{"compound": "α-quartz SiO₂", "space_group": "P3₂21, #154", "system": "at 3 GPa", "experiment": "SiO2 (quartz, P3121) at ambient pressure: band gap 9.0 eV (approximate)", "method": "GW (G₀W₀@PBE)", "theoretical electronic band gap [eV]": 9.24}
{"compound": "VLiF₅", "space_group": "C2/c, #15", "method": "r2SCAN", "highest spin moment of any atom [μ_B]": 0.970}
{"compound": "Zn3PBi", "space_group": "Pmmm", "system": "at 16 GPa", "method": "PBEsol", "density of states N(E) averaged over approximately E_F ± 0.4 eV [states/eV per atom]": 0.225}
{"compound": "NbLaBa₂O₆", "space_group": "Fm3̄m, #225", "method": "LDA", "theoretical lowest direct bandgap [eV]": 3.120}
{"compound": "TiZrBa₂O₆", "space_group": "P4mm, #99", "method": "PBE", "volume per atom [Å³ per atom]": 14.2}
{"compound": "Al₄NiPt", "space_group": "I422, #97", "method": "EAM (force field)", "isotropic shear modulus μ (Hill approximation) [GPa]": 7.73, "E_Hill [GPa]": 22.21, "elastic stiffness coefficient c11 [GPa]": 61.00, "elastic stiffness coefficient c12 [GPa]": 59.17, "elastic stiffness coefficient c13 [GPa]": 44.25, "elastic stiffness coefficient c33 [GPa]": 125.1}
{"compound": "YSc₂N₃", "space_group": "C2/m, #12", "system": "on the lattice of Sc2InN3", "method": "PBE", "theoretical electronic band gap [eV]": 0.00}
{"compound": "NiAs-type SnPt", "system": "+2% uniaxial strain along [11-20]", "method": "r2SCAN", "remark": "doubtful: it includes the strain energy of another functional's geometry", "strain energy [meV/atom]": 3.943}
{"compound": "NbTa₃", "space_group": "Cmmm, #65", "method": "PBEsol", "theoretical electronic band gap [eV]": 0.00}
{"compound": "Ga7AlP8", "space_group": "P-4m2", "system": "+2.4% biaxial strain in the (001) plane, other dimensions held", "method": "PBEsol", "directionally averaged hole effective mass (harmonic mean) [m0]": 0.203, "strain energy [meV/atom]": 13.35, "mean biaxial stress (tension positive) [GPa]": 4.199}
{"compound": "TiSrO₃", "space_group": "R3m, #160", "experiment": "TiSrO3 (Pm-3m): volume 11.91 Å³/atom (diffraction)", "method": "PET-OMat-S+D3(BJ) (machine-learned potential)", "volume per atom [Å³ per atom]": 12.0}
{"compound": "perovskite-type NbRbO₃", "space_group": "Amm2, #38", "system": "-4.5% biaxial strain in the (001) plane", "method": "PBEsol", "theoretical electronic band gap [eV]": 2.23}
{"compound": "Ge₃Si₃N₈", "space_group": "C2, #5", "system": "-2.4% uniaxial strain along [001]", "method": "PBE+D3(BJ)", "theoretical lowest direct bandgap [eV]": 3.271}
{"compound": "CsAg3O2", "space_group": "P-3m1", "method": "PET-MAD-S 1.6 (machine-learned potential)", "softest optical mode frequency at q = 0 (negative if unstable) [1/cm]": 33.41}
{"compound": "GeSb₂Se₄", "space_group": "I4̄m2, #119", "method": "LDA", "formation energy per atom [eV atom⁻¹]": -0.16}
{"compound": "Ru₃IrO₈", "space_group": "Cmmm, #65", "method": "MACE-MPA-0 (machine-learned potential)", "softest optical mode frequency at q = 0 (negative if unstable) [1/cm]": 142.7}
{"compound": "SiSn", "space_group": "P6̄m2, #187", "method": "r2SCAN", "density of states N(E) averaged over approximately E_F ± 0.2 eV [states/eV per atom]": 0.262}
{"compound": "Ge₅SiN₈", "space_group": "R3̄m, #166", "method": "PBEsol", "volume per atom [Å³ per atom]": 9.7}
{"compound": "In₃AlPAs₃", "space_group": "Pm, #6", "system": "at 3 GPa", "method": "PBE", "unit-cell parameter a [Å]": 5.893, "lattice parameter b [Å]": 4.180, "lattice parameter c [Å]": 8.354, "mass density [g/cm3]": 5.061, "average nearest-neighbor distance [Å]": 2.496, "shortest center-to-vertex distance in the P coordination polyhedron [Å]": 2.362}
{"compound": "ZrSe₂", "space_group": "P6₃/mmc, #194", "method": "GFN1-xTB (tight binding)", "remark": "doubtful: it relaxed to a cell whose proportions differ from the given one's by over 8%", "volume per atom [Å³ per atom]": 23.9}
{"compound": "TiSiC₂", "space_group": "P4̄m2, #115", "method": "PBEsol", "θ_D from elastic constants [K]": 592.7}
{"compound": "GeWO5", "space_group": "I4mm", "method": "PBE", "mass density [g/cm3]": 4.823, "average nearest-neighbor distance [Å]": 1.823, "unit-cell parameter a [Å]": 5.104, "lattice parameter c [Å]": 8.895, "⟨d_NN⟩ (Ge site, 5-fold coordination) [Å]": 1.829}
{"compound": "ReSSe", "space_group": "P3̄m1, #164", "system": "+2% biaxial strain in the (0001) plane", "method": "PBE+D3(BJ)", "volume per atom [Å³ per atom]": 18.2}
{"compound": "ZnCd₃Te₄", "space_group": "Cm, #8", "system": "+3% biaxial strain in the (001) plane, other dimensions held", "method": "bond-order (force field)", "strain energy [meV/atom]": 15.68, "mean biaxial stress (tension positive) [GPa]": 2.430}
{"compound": "GaIn₂ScN₄", "space_group": "Cm, #8", "system": "-0.5% biaxial strain in the (001) plane", "method": "LDA", "electron effective mass m* [m0]": 0.15}
{"compound": "CaBaSi₄", "space_group": "P2/m, #10", "system": "on the lattice of BaSrSi4", "method": "PBEsol", "density of states N(E) averaged over approximately E_F ± 0.2 eV [states/eV per atom]": 0.231}
{"compound": "Ni₄PtCo₂Fe", "space_group": "P4mm, #99", "method": "PBE", "total magnetic moment per atom [μ_B/atom]": 1.14}
{"compound": "AgPdRb₂F₆", "space_group": "Fm3̄m, #225", "method": "vdW-DF-cx", "formation energy per atom [eV atom⁻¹]": -2.16}
{"compound": "MnCuF₅", "space_group": "P2₁/c, #14", "method": "PBE+U", "total magnetic moment per atom [μ_B/atom]": 0.00}
{"compound": "Al2AsSb", "space_group": "R3m", "method": "PBE0", "theoretical lowest direct bandgap [eV]": 1.753}
{"compound": "Al₂BiLaO₆", "space_group": "P3̄m1, #164", "method": "MACE-MPA-0 (machine-learned potential)", "volume per atom [Å³ per atom]": 13.4}
{"compound": "Pt4Pd", "space_group": "R-3m", "method": "PET-MAD-S 1.6 (machine-learned potential)", "isotropic shear modulus μ (Hill approximation) [GPa]": 32.01, "E_Hill [GPa]": 91.27, "elastic stiffness coefficient c11 [GPa]": 265.2, "elastic stiffness coefficient c12 [GPa]": 183.8, "elastic stiffness coefficient c13 [GPa]": 171.7, "elastic stiffness coefficient c33 [GPa]": 261.1}